SevenNet-0 (machine-learned potential) predicts that PbTi2ZrO6 (R32) (remark: without LO-TO splitting) has a top zone-centre optical mode of 584 1/cm.

PBE+D4 gives Al2B2N3As (R3m) a N(E) within ~0.2 eV of EF of 0.099 states/eV per atom.

HSE06 hybrid DFT predicts that Al2NP (P3m1) (biaxial ε∥ = +1.2%, (0001) plane) has a computed direct band gap of 0.310 eV.

SevenNet-0 (machine-learned potential) predicts that HgLaTe2 (R-3m) has a mean atomic volume of 38 Å3/atom.

HSEsol predicts that Hf3SnO8 (Amm2) has a computed direct band gap of 4.356 eV.

DFT (PBE) gives Ca2BiNbO6 (Amm2) a computed direct band gap of 3.243 eV.

DFT-LDA predicts that MoIr2B4 (Immm) (remark: doubtful: it includes the strain energy of another functional's geometry) has an enthalpy of formation of -0.2 eV atom⁻¹.

MEAM (force field) predicts that Pt3Al7 (Im-3m) (biaxial ε∥ = -1%, (110) plane) (remark: doubtful: the cells may differ in a second way, such as a distortion that only some of them made, so their differences needn't come from the stated change) has a mean atomic volume of 18 Å3/atom.

DFT (PBEsol) predicts that AlNbC2 (P-6m2) has a mass density of 4.908 g cm⁻³, a mean nearest-neighbour distance of 2.063 Å, a cell parameter a of 3.574 Å, a lattice constant c of 4.402 Å and a mean Al-site bond distance (CN = 5) of 2.118 Å.

r2SCAN+D3(BJ) predicts that Sc4C2TeSe (R3m) has an average electron effective mass of 0.93 m_e.

DFT (PBE) predicts that Ho5Ni2Sb (I4/mcm) has a cell parameter a of 7.596 Å and a lattice constant c of 13.27 Å. In experiments on Ho5Ni2Sb (I4/mcm), a = 7.579, c = 13.286 Å.

PW91 gives InGaAl2N4 (P3m1) an average electron effective mass of 0.19 m_e.

DFT (PBEsol) gives ordered CrP0.5As0.5 (Pmn21) (uniaxial [010] strain of +3%) a N(E) within ~0.2 eV of EF of 1.052 states/eV per atom, a degree of spin polarisation around EF of 26.80 % and a highest spin moment of any atom of 0.753 μ_B.

GFN1-xTB (tight binding) predicts that alpha-Si3N4 (P31c) (biaxial ε∥ = +1%, (11-20) plane) has an average electron effective mass of 0.91 m_e. Experiment gives Si3N4 (amorphous) an electron mass of 0.5 m_e (film, approximate value).

MACE-MPA-0 (machine-learned potential) gives quartz (SiO2) (P3221) a mean atomic volume of 13 Å3/atom. In the lab, it shows a volume of 12.56 Å³/atom (diffraction).

DFT (PBEsol) gives EuZrC4 (C2/m) a magnetic moment per atom of 1.1 μB/atom.

Stillinger-Weber (force field) gives CdZn3Se2Te2 (P-4m2) a mean atomic volume of 27 Å3/atom.

DFT (PBE) gives Fe2AsO5 (Imma) (remark: doubtful: it includes the strain energy of another functional's geometry) an enthalpy of formation of -1.1 eV atom⁻¹.

DFT (PBE) gives PtNi3GeSi3 (Pm) (+1.6% biaxial strain in (001), no Poisson relaxation) a mean nearest-neighbour distance of 2.360 Å, a min. Si–1NN distance of 2.350 Å and a longest center-to-vertex distance in the Si coordination polyhedron of 2.905 Å.

HSE06@PBE predicts that B2CS (R3m) (at 1.5 GPa) has a computed direct band gap of 4.059 eV.

DFT (PBE) predicts that K2MnF4 (I4/mmm) has a magnetic moment per atom of 0.0 μB/atom.

PET-OMat-S (machine-learned potential) predicts that cubic BaZrO3 (Pm-3m) has a mean atomic volume of 15 Å3/atom. Experimentally, BaZrO3 (Pm-3m) has a volume of 14.73 Å³/atom (diffraction).

DFT (PBEsol) predicts that Mn3Al (I4/mmm) (in the unit cell of Mn3Ga) has a N(E) within ~0.2 eV of EF of 0.977 states/eV per atom, an avg. Fermi velocity vF of 2.581 10⁵ m/s, a degree of spin polarisation around EF of -46.25 % and a highest spin moment of any atom of 2.385 μ_B.

DFT (PBEsol) gives ZrIr (Pm-3m) (remark: doubtful) a N(E) within ~0.2 eV of EF of 1.021 states/eV per atom and an avg. Fermi velocity vF of 5.078 10⁵ m/s.

DFT-LDA gives IrSi (Pm-3m) (remark: without LO-TO splitting) a top zone-centre optical mode of 191 1/cm.

HSE06@PBE predicts that ordered Ge0.5Si0.5O2 (Cmmm) (biaxial ε∥ = +2%, (001) plane) has a computed electronic band gap of 4.8 eV.

PET-MAD-S 1.6 (machine-learned potential) gives Mg3F2Br4 (I4/mmm) (-1.2% biaxial strain in the (001) plane) a strain energy per atom of 1.490 meV atom⁻¹ and an average in-plane normal stress (+ tensile, − compressive) of -0.852 GPa.

r2SCAN meta-GGA gives MnFeCo3Ni3 (R-3m) (remark: doubtful: it includes the strain energy of another functional's geometry) an enthalpy of formation of -0.1 eV atom⁻¹.

DFT (PBE) predicts that In2CoSn (P3m1) has a N(E) within ~0.2 eV of EF of 0.778 states/eV per atom, a degree of spin polarisation around EF of -23.23 % and a highest spin moment of any atom of 0.839 μ_B.

optB88-vdW predicts that AuGaSTe (Fmmm) has an enthalpy of formation of 0.0 eV atom⁻¹.

DFT (PBE) gives a 2D form of NbAsBr (remark: doubtful) a WF of 4.0 eV.

MACE-MPA-0 (machine-learned potential) gives ordered Sn0.5Ge0.5O (Cmc21) (remark: doubtful: it includes the strain energy of another functional's geometry) an enthalpy of formation of -1.2 eV atom⁻¹.